RePt8 (I4/mmm) | GFN1-xTB (tight binding) | lowest ω_opt(Γ) (< 0 if imaginary): -57.33 1/cm
BaAs₂ (P2₁/m), lattice fixed to that of CaAs₂ | DFT (PBEsol) (remark: without LO-TO splitting) | top zone-centre optical mode: 260 1/cm
LaTi2Si2N (I4/mmm) | r2SCAN+D3(BJ) | cell volume per atom: 17.3 A^3/atom
Cs₂PdSe₂ (Immm) | DFT (PBEsol) (remark: without LO-TO splitting) | top zone-centre optical mode: 233 1/cm
CdSiN₂ (I-42d) | r2SCAN meta-GGA | C33: 232.1 GPa | C44: 140.3 GPa | ν (Hill average): 0.286 | v_L (polycrystal): 7.374 km/s | polycrystalline transverse sound velocity: 4.037 km/s | Θ_D (elastic): 588.3 K
MgSn₃O₄ (Pmm2) | rVV10 | ΔE_f: -1.67 eV/atom
TaTiW₈ (P-1) | r2SCAN meta-GGA | lowest ω_opt(Γ) (< 0 if imaginary): 133.0 1/cm
ordered Sc₀.₅Al₀.₅N (P-4m2) | DFT-LDA | cell volume per atom: 12.0 A^3/atom
RbKBr2 (R-3m) | evGW0@r2SCAN | theoretical electronic band gap: 7.53 eV
RuIrGa₂ (Fm-3m) | DFT-LDA | cell volume per atom: 13.2 A^3/atom
MgGa₂Se₄ (Fd-3m) | r2SCAN meta-GGA | theoretical direct band gap: 1.142 eV; vs experimental value: MgGa2Se4 (defect chalcopyrite-like, tetragonal, I-4): band gap = 2.96 eV (powder, 300 K, UV-Vis-NIR diffuse reflectance)
InHCl (I4/mmm) | evGW@r2SCAN | theoretical electronic band gap: 5.58 eV
Ca₃SeC₃ (Cmmm) | HSE06 hybrid DFT | lattice constant a: 5.550 Å | b: 10.85 Å | lattice parameter c: 4.900 Å | density ρ: 2.648 g/cm³ | mean NN distance: 1.997 Å | shortest Se–X distance (X in the first shell): 2.775 Å
Bi3O4I (P4/mmm) | BEEF-vdW (remark: without LO-TO splitting) | top zone-centre optical mode: 460 1/cm
GaAl3P2Bi2 (R3m) | r2SCAN meta-GGA | theoretical electronic band gap: 0.00 eV
wurtzite ZnO (P63mc), +1.5% shear strain between [1-100] and [11-20] | DFT (PBEsol) | strain energy per atom: 0.325 meV atom⁻¹ | shearing stress (τ): 0.589 GPa